DFT results

When NiAgAs (F-43m) is calculated with HSE06 hybrid DFT, the density of states within about 0.2 eV of the Fermi level is 0.427 states/eV per atom and the mean Fermi velocity is 8.939 10⁵ m/s.
When Ge4 S1 Se3 (Pm) is calculated with r²SCAN+rVV10, the volume is 23.1 Å³ per atom.
When KNiRhCl6 (P-31m) is calculated with PET-OMat-S (machine-learned potential), the volume is 27.5 Å³ per atom.
When zircon-type bismuth orthovanadate (-1.2% equibiaxial strain in (001)) is calculated with GGA-PBEsol, the volume is 14.0 Å³ per atom. In the lab, unstrained BiVO4 (I41/amd) shows a volume of 14.63 Å³/atom (diffraction).
When Mo1 O8 V2 (Cmm2) (+1% equibiaxial strain in (010)) is calculated with r2SCAN meta-GGA, the mean electron mass is 0.99 electron masses.
When In2S3 (indium sulphide) (R-3c) (+1.5% [0001] uniaxial strain) is calculated with GLLB-SC, the theoretical band gap is 1.50 eV. In experiments on unstrained In2S3 (β, I41/amd), the band gap is 2.1 eV (indirect).
When ZnHf4In5 (P4/mmm) is calculated with GGA-PBEsol, the theoretical band gap is 0.00 eV.
We ran r²SCAN+rVV10 on Bi1 Mn1 O3 (Pm-3m) and found that its net moment is 0.77 μB per atom. Experimentally, Bi1 Mn1 O3 (monoclinic distorted perovskite, C2/c) has a saturation moment per atom of 0.784 μB (magnetization).